Simulation summary

monoclinic Hg4SiSe6 (Cc) by r²SCAN+rVV10 => volume 26 Å³ per atom [measured: volume = 25.87 Å³/atom (diffraction)]
H|Ge4|Cl with 21×10¹² holes per cm² by VASP (PBE, rigid bands) => Stark shift of the gap -74 meV, gate voltage -1.30 V, capacitance-equivalent thickness 1.75 nm
tetragonal titanium nitride fluoride (P4/nmm) by HSE06 hybrid DFT => calculated least direct gap 2.24 eV
orthorhombic Ni-Cu-Zn compound NiCuZn (Cmmm) by r2SCAN meta-GGA => net magnetic moment 0.0 μB per atom
F–Si–S–Si–OH dimers by VASP (PBE, initial state) => Si 2p shift of the right atom 0.51 eV
Ca3O2(CN2) (P-3m1) by r2SCAN meta-GGA => formation energy -2.1 eV per atom
hexagonal Li-Ac-Rh compound Li2Ac3Rh7(10-10) slab (P63/mmc) by r2SCAN meta-GGA => work function 2.8 eV
tetragonal lutetium iridium silicide (LuIrSi3) (I4mm) by r2SCAN meta-GGA => volume 17 Å³ per atom
HfO2: polar orthorhombic HfO2 with 1 N added and 3 O removed, in charge state −1, structure ff2ead by our DFT code (PBEsol) => energy from the start -0.59 eV
monoclinic Pb2BF6Cl (Cm) by HSE06+D3 => calculated least direct gap 5.00 eV, density 5.79 g/cm³, energy above competing phases 42 meV/atom
monoclinic Nd-Cu-Al compound Nd3CuAl5 (P2/m), spin polarisation off by r2SCAN meta-GGA (remark: 4f levels left out) => calculated band gap 0.0 eV
rhombohedral ZnYAsO (R-3m) by r2SCAN meta-GGA => density 5.85 g/cm³, cohesive energy 4.85 eV/atom
Cu2ZrGeS4 (C2/m) by r2SCAN meta-GGA => density 4.50 g/cm³, energy above competing phases 82 meV/atom
cubic silver(I) selenate (Fd-3m), H at an interstitial site by r²SCAN, against HSE06's band edges => interstitial hydrogen's acceptor level above the valence-band top 2.02 eV
Sn in Ag at 220 °C and −0.8 GPa by our DFT code (LDA) (remark: positive pressure is hydrostatic tension) => solute-vacancy binding energy 0.352 eV, exchange barrier 0.536 eV, solute's relaxation volume 5.85 Å³, log10 of the solute's D in cm²/s -19.52
HF assisted by trifluoroacetic acid at T = 160 °C and P = 3000 Pa by B3LYP-D3(BJ) saddle energies with OrbMol vibrations in Eyring rates (remark: the pressure is the additive's, beside 1,000 Pa of HF) => helper's share of the nitride's rate 0.99, log10 of the nitride's etch rate in nm/min -0.88, log10 of the selectivity for nitride 7.03
GaP (dopant: Zn, doping level: 1×10¹³/cm³, strain: +0.6%) by VASP (r²SCAN) (remark: the next with an even envelope) => splitting to the next level 34.9 meV
tetragonal barium arsenide (Ba2As) (I4/mmm) by r²SCAN+rVV10 => volume 37 Å³ per atom [measured: volume = 38.07 Å³/atom (diffraction)]
trigonal barium magnesium hydride (Ba2MgH6) (P-3m1) by r2SCAN meta-GGA => static permittivity that screens a point charge 13.7
Ge grown at 900 °C and doped with Al to 10^20.47 cm⁻³ by our DFT code (r²SCAN) => log10 of the holes per cm³ 20.47
monoclinic scandium zirconium titanium nitride (Sc2ZrTi2N5) (C2/m) by r2SCAN meta-GGA => density 5.38 g/cm³, cohesive energy 6.73 eV/atom, states at Fermi level 0.321 per eV per atom
tetragonal LaPbOSe2 (P4/nmm) by r²SCAN+rVV10 => formation energy -1.9 eV per atom
Li2WO4 (Fd-3m) by DFT (PBE) => volume 11 Å³ per atom [measured: Li2WO4 (C2/c): volume = 10.36 Å³/atom (diffraction)]
monoclinic sodium lanthanum disulfide (P2/m) by DFT (PBEsol) => net magnetic moment 0.0 μB per atom
tetragonal barium zinc nitride (Ba2ZnN2) (I4/mmm) by r²SCAN+rVV10 => density 5.52 g/cm³, energy above competing phases -70 meV/atom, cohesive energy 3.81 eV/atom
hexagonal Ba3BO3P (P63/mmc) by r²SCAN+rVV10 => formation energy -2.5 eV per atom
hexagonal Tb-Th-Al compound TbTh2Al6 (P6/mmm) by r2SCAN meta-GGA => density 6.29 g/cm³, energy above competing phases 31 meV/atom, states at Fermi level 0.46 per eV per atom
rhombohedral potassium nickel sulfide (K2Ni3S2) (R-3m), (0001)-oriented surface, spin polarisation off by DFT (PBE) => surface energy 0.1 J/m²
orthorhombic molybdenum iridium phosphide (MoIrP) (Pnma) by r2SCAN meta-GGA => net magnetic moment 0.0 μB per atom
rhombohedral La2NaH2S2 (R-3m) by r2SCAN meta-GGA => net magnetic moment 0.1 μB per atom
CaGa (Cmcm), (150) surface by r²SCAN+rVV10 => work function 2.9 eV
LaIrP (I41md) by DFT (PBE) => density 9.64 g/cm³, energy above competing phases -50 meV/atom, cohesive energy 6.21 eV/atom, states at Fermi level 0.58 per eV per atom